Simulation summary

compound; space group; case; experimental value; functional; remark; result
Y-Ag-Mg-Ga compound Y₂Ag₂MgGa₂; C2/m, No. 12; -; -; DFT-LDA; doubtful: it includes the strain energy of another functional's geometry; enthalpy of mixing ΔH_mix from the C2/m end members Y₂Ag₂Ga₃ and Y₂Ag₂Mg₃ -21.13 meV atom⁻¹
Mg-Bi compound Mg₈Bi; I4/mmm, No. 139; (100) surface plane, 19.4-Å-thick slab; -; r2SCAN+SOC; doubtful; mean density of states in a window of roughly ±0.2 eV centred on EF 0.377 states/eV per atom
BaGaTaO₅ (barium gallium tantalum oxide); C2/c, No. 15; (110) surface plane, 10.7-Å-thick slab; -; HSE06 hybrid DFT; -; VBM depth below vacuum 6.3 eV
CsRb₂IrO₄ (cesium rubidium iridium oxide); I4̄m2, No. 119; S dopant on an O site (S_O), substituted fraction x = 1/16; -; DFT-LDA; doubtful: it includes the strain energy of another functional's geometry; substitution energy 2.5 eV
Al₂BAs₃; -; (010) slab, thickness ≈ 11 Å, indices referred to the ordered cell; -; PBEsol+D3; -; E_vac − E_CBM 4.1 eV
Ca₃SnPb₂Hg₃O₆Cl₆; Cm, No. 8; -; -; HSE12s; doubtful: it includes the strain energy of another functional's geometry; enthalpy of mixing ΔH_mix from the Cm end members CaPbHgO₂Cl₂ and CaSnHgO₂Cl₂ -4.623 meV atom⁻¹
Ba₂Cu₂CoO₂S₂; I4/mmm, No. 139; neutral Cu-site vacancy (V_Cu), 36-site supercell; -; GGA-PBEsol; -; "mean density of states in a window of roughly ±0.4 eV centred on EF 0.529 states/eV per atom; net μ_spin per cell 8.862 μB; highest spin moment of any atom 1.850 μB"
Ag-Cu compound Ag₇Cu₃; Amm2, No. 38; (010) surface plane, 6.0-Å-thick slab; -; r2SCAN meta-GGA; -; electron work function 4.3 eV
TiVO₃ (titanium vanadium oxide); R3c, No. 161; -; -; AM05; -; "theoretical maximum gap around the Fermi energy 0.301 eV; theoretical occupied-unoccupied gap 0.301 eV"
Sc4PdAg3; P4/mmm; neutral Ag-on-Sc antisite (8-fold site), 32-atom cell, from the pure elements; -; GGA-PBEsol; -; E_f 0.7 eV
Fe-Pt-Ni compound Fe₃Pt₂Ni₅; P4/mmm, No. 123; -; -; WC; -; "mean density of states in a window of roughly ±0.4 eV centred on EF 1.100 states/eV per atom; DOS spin polarization near EF -42.65 %; highest spin moment of any atom 2.744 μB"
LaGa2; Fd-3m; -; -; r2SCAN+D3(BJ); -; mean density of states in a window of roughly ±0.4 eV centred on EF 0.474 states/eV per atom
beta-Hg; I4/mmm; neutral Hg vacancy, 32-atom cell; -; HSE06 hybrid DFT; -; mean density of states in a window of roughly ±0.4 eV centred on EF 0.195 states/eV per atom
K₃Nb₂BiO₉ (potassium niobium bismuth oxide); P3̄m1, No. 164; N dopant on an O site (N_O) (next to 2 Nb), substituted fraction x = 1/18; -; r2SCAN meta-GGA; -; "net μ_spin per cell 1 μB; highest spin moment of any atom 0.581 μB"
Cs₂PdAuO₄ (cesium palladium gold oxide); Amm2, No. 38; (010) surface plane, 5.2-Å-thick slab; -; r2SCAN meta-GGA; -; mean density of states in a window of roughly ±0.2 eV centred on EF 0.723 states/eV per atom
ZrPdAg; I4mm; (110) surface, 12.3 Å film; -; r2SCAN+SOC; -; mean density of states in a window of roughly ±0.2 eV centred on EF 0.570 states/eV per atom
Y-Rh-Zn-Cd compound YRhZn₃Cd; R3m, No. 160; -; -; r2SCAN meta-GGA; -; formation energy per atom -0.4 eV per atom
LiCa₂NSe; P4/mmm, No. 123; neutral Xe in an interstitial position (Xeᵢ), 40-site supercell; -; r2SCAN meta-GGA; -; "theoretical maximum gap around the Fermi energy 1.031 eV; theoretical occupied-unoccupied gap 1.031 eV"
Co-Ni-Cu compound Co₄NiCu₂; R3m, No. 160; -; -; EAM (force field); -; atomic volume 11 Å3/atom
LaScRhSi2; I-4m2; (100) surface, 8.3 Å film; -; HISS; -; theoretical band gap 0.0 eV
Cs₂PdH₄ (cesium palladium hydride); P4₂/mnm, No. 136; (100) surface plane, 15.3-Å-thick slab; -; BEEF-vdW; -; E_vac − E_CBM 1.8 eV
NaLi3H4Se4; P2; -; -; GGA-PBEsol; -; me* 0.36 mₑ
NiAs-type titanium monosulfide; -; -; volume 15.18 Å³/atom (diffraction); vdW-DF2; -; atomic volume 16 Å3/atom
LaYGe₃ (lanthanum yttrium germanide); Cmcm, No. 63; (001) surface plane, 4.0-Å-thick slab; -; PET-MAD-S 1.6 (machine-learned potential); -; E_surf 0.9 J m-2